LDA run on tetragonal SrAg₂Si₂ in I4/mmm finished: enthalpy of formation = -0.38 eV atom⁻¹
r2SCAN run on cubic CsO₄Cl finished: volume per atom = 20.3 A^3/atom; vs experimental value: volume = 21.01 Å³/atom (diffraction)
PBE run on orthorhombic Si₂CSn in Fmm2 (remark: without LO-TO splitting) finished: highest Γ-point phonon frequency = 668 cm-1
r2SCAN+SOC run on C15 LaRh₂ in Fd-3m finished: volume per atom = 18.7 A^3/atom; vs experimental value: volume = 18.49 Å³/atom (diffraction)
r2SCAN run on tetragonal ordered Sc₀.₅In₀.₅N in P4/mmm, +3.6% shear strain between [001] and [110] finished: average nearest-neighbor distance ⟨d_NN⟩ = 2.290 Å, shortest bond length from In to its first coordination sphere = 2.290 Å, longest In bond length in the first coordination shell = 2.312 Å
r2SCAN run on tetragonal TaRhCoAl in P4mm finished: enthalpy of formation = -0.57 eV atom⁻¹
PBEsol run on tetragonal HfRuNiSi₂ in I-4m2 finished: cell length a = 3.786 Å, c = 9.851 Å, density ρ = 9.279 g cm⁻³, average nearest-neighbor distance ⟨d_NN⟩ = 2.423 Å
optB88-vdW run on L10 PtZn in P4/mmm finished: near-Fermi-level density of states (DOS, window half-width ≈ 0.2 eV) = 0.231 states/eV per atom, average Fermi velocity = 11.03 10⁵ m/s